Simulation summary

Formula; Space group; System; Method; Remark; Result; expt.
gallium(III) telluride; Cc; temperature: 600, bands: hse06, carriers: holes, doping: 19; phonons at Γ and the response to a field (r²SCAN+rVV10); -; "relative permittivity ε_r (static, AMSET input) 13.2; effective polar optical phonon energy 18 meV"; -
MgIn2S4; Imma; -; r²SCAN+rVV10; -; calculated bandgap 1.56 eV; -
FeBeGe; I4mm; -; HSE06; -; calculated min. direct gap 1.87 eV; -
orthorhombic zinc tin nitride; Pna21; temperature: 300; Boltzmann equation in PET-MAD, on a structure that the potential relaxed and DFT didn't; -; "directionally averaged lattice contribution to the thermal conductivity at room temperature (MLFF + BTE) 46.24 W/(m K); lattice thermal conductivity (LTC) along the highest-LTC direction, MLFF-based BTE, 300 K 48.36 W/(m K); lattice contribution to the thermal conductivity at room temperature, minimized over direction (Boltzmann equation, ML interatomic potential) 43.38 W/(m K); κ_L anisotropy (max/min) at room temperature from the phonon BTE with an ML potential 1.11; average lattice thermal conductivity without isotope scattering at room temperature from the Boltzmann transport equation with a machine-learned interatomic potential 53.26 W/(m K); average fractional linewidth Γ/ω at room temperature from the phonon BTE with an ML potential 0.45 %"; -
Se4SiZn2; P-42m; -; r²SCAN+rVV10; -; "density ρ 4.89 g/cm^3; cohesive energy (E_coh) 3.38 eV/atom"; -
BaYMn2O5; P4/nmm; -; r²SCAN+U; -; bulk modulus K 136 GPa; -
GeIn2N4Zn; I-4; (103)-oriented surface; r²SCAN+rVV10; may be polar; surface energy per unit area 2.35 J m⁻²; -
AcKS2; I41/amd; -; r²SCAN+rVV10; -; "modulus of rigidity (G) 25 GPa; Young modulus 63 GPa"; -
In2Ga2SnTe4; C2; temperature: 600, bands: hse06, carriers: electrons, doping: 19; strained cells' stresses (r²SCAN+rVV10); -; longitudinal elastic stiffness given to AMSET 54 GPa; -
Ba5C24F8; P-3; -; r2SCAN; -; volume per atom 13.1 Å³/atom; -
SbTe; P-3m1; -; r²SCAN+rVV10; -; "modulus of rigidity (G) 22 GPa; Young modulus 53 GPa"; -
O14S2Sm2Te2Zn; P-1; -; r2SCAN; -; "density ρ 5.10 g/cm^3; energy above the convex hull of competing phases -22 meV/atom"; -
lead titanate; Cmcm; (010)-oriented surface; r2SCAN; -; surface energy per unit area 0.95 J m⁻²; -
β-SO3; P21/c; element: S, hole: whole; r2SCAN; -; energy of the first peak relative to the first inflection point 0.6 eV; -
AlO6Ta2; P42/mnm; -; r²SCAN+rVV10; -; enthalpy of formation -3.12 eV/atom; -
In3Y3Zr2; P63/mcm; -; r2SCAN; -; volume per atom 26.5 Å³/atom; -
B4C3W5; P-6m2; (10-12)-oriented surface; r2SCAN; -; surface energy per unit area 3.94 J m⁻²; -
Bi2SnTe4; R-3m; -; r2SCAN; -; high-frequency dielectric constant 30.59; -
bismuth arsenide; Pnma; -; r2SCAN; -; enthalpy of formation 0.01 eV/atom; -
luzonite-type In0.75Ga0.25As; P-43m; -; r²SCAN+rVV10; -; calculated bandgap 0.26 eV; In0.75Ga0.25As (alloy, F-43m): band gap = 0.57 eV (13 K, photoluminescence)
AgNi2O4Pd; C2/m; -; r2SCAN; -; "highest magnetic moment on any atom 0.93 μB; saturation magnetisation μ_0M_s 0.00 T; magnitude of the spin polarization at the Fermi level 0.00 %; energetic preference for ferromagnetism over the lowest-lying alternative ordering -17 meV per magnetic atom"; -
O3TiZr2; P-62m; -; r²SCAN+U; the magnetic order is undecided; "highest magnetic moment on any atom 0.33 μB; saturation magnetisation μ_0M_s 0.00 T; magnitude of the spin polarization at the Fermi level 0.00 %; energetic preference for ferromagnetism over the lowest-lying alternative ordering -4 meV per magnetic atom"; -
Hg3O6V2; C2/m; -; an optimally tuned hybrid with spin-orbit coupling; -; calculated bandgap 2.56 eV; -
AlTaO4; I41/a; -; r2SCAN; -; "high-frequency dielectric constant 4.66; min. optical phonon freq. (Γ point) 168 1/cm; highest Γ-point phonon frequency including LO–TO splitting 892 1/cm; mean polar phonon frequency 246 1/cm"; -
Bi2In2Sn; C2/m; -; r²SCAN+rVV10; -; "modulus of rigidity (G) 8 GPa; Young modulus 23 GPa"; -
BaNiO2; P6/mmm; -; r²SCAN+U; -; enthalpy of formation -1.92 eV/atom; -
KAu2; Fd-3m; -; PBEsol; -; "modulus of rigidity (G) 25 GPa; Young modulus 67 GPa"; -
magnesioferrite (magnesium ferrite); -; -; r²SCAN+U; -; enthalpy of formation -2.07 eV/atom; formation enthalpy = -341.4 kcal/mol (298 K)
Li3Ir; Fm-3m; -; optB86b-vdW; -; total magnetic moment per atom 0.00 μ_B/atom; -
indium arsenide; Pa-3; -; r²SCAN+rVV10; -; "modulus of rigidity (G) 31.5 GPa; Young modulus 80.1 GPa"; InAs (F-43m): shear modulus = 29.5 GPa (isotropic average of measured elastic constants), Young's modulus = 74 GPa
monoclinic lanthanum nickel manganite; -; -; r²SCAN+U; -; calculated bandgap 1.79 eV; band gap = 1.4 eV
Cu11Pd2Zn7; I4/mmm; (001)-oriented surface, same orientation, cut at a different position; r2SCAN; -; work function φ 4.21 eV; -